Calculated properties

RbKTl2S2 (Pm) | PBEsol | calculated band gap E_g 1.51 eV
tetragonal ZrTi2CuO (I4/mcm, tetragonal), on the lattice of ZrTi2PdO | HISS | calculated band gap E_g 0.00 eV
rhombohedral CdZn3Se2Te2 (R3m, rhombohedral), +0.75% uniaxial strain along [11-20] | WC | calculated band gap E_g 0.00 eV
triclinic BiSb3P4Se4 (P1, triclinic) | TASK | calculated band gap E_g 1.41 eV
orthorhombic Sc3AlSi2 (Immm, orthorhombic) | r²SCAN+D3(BJ)-ATM | calculated band gap E_g 0.00 eV
tetragonal KRbH2F4 (I422, tetragonal) | OFR2 | calculated band gap E_g 7.03 eV
triclinic Na3InI2Cl4 (P-1, triclinic) | HSE06 | calculated band gap E_g 3.11 eV
hexagonal BiCuO2 (P6_3/mmc, hexagonal), on the lattice of YCuO2 | GW (G0W0@r²SCAN) | calculated band gap E_g 0.82 eV
Ti4SiGe3Te4 (I-42m) | HSE06 | calculated band gap E_g 0.00 eV
hexagonal CuS (P6_3mc, hexagonal), +2.4% biaxial strain in the (0001) plane, other dimensions held | HSE06 | calculated band gap E_g 0.00 eV
cubic CH4 (I-43m, cubic), at 1 GPa | DD-r²SCANH | calculated band gap E_g 12.70 eV
rhombohedral GaAl3N4 (R3m, rhombohedral), -2% biaxial strain in the (0001) plane | GW (G0W0@PBE) | calculated band gap E_g 3.94 eV; vs lab value: Al0.75Ga0.25N (alloy, wurtzite, P63mc): band gap 5.25 eV (film, 300 K, deep-UV photoluminescence)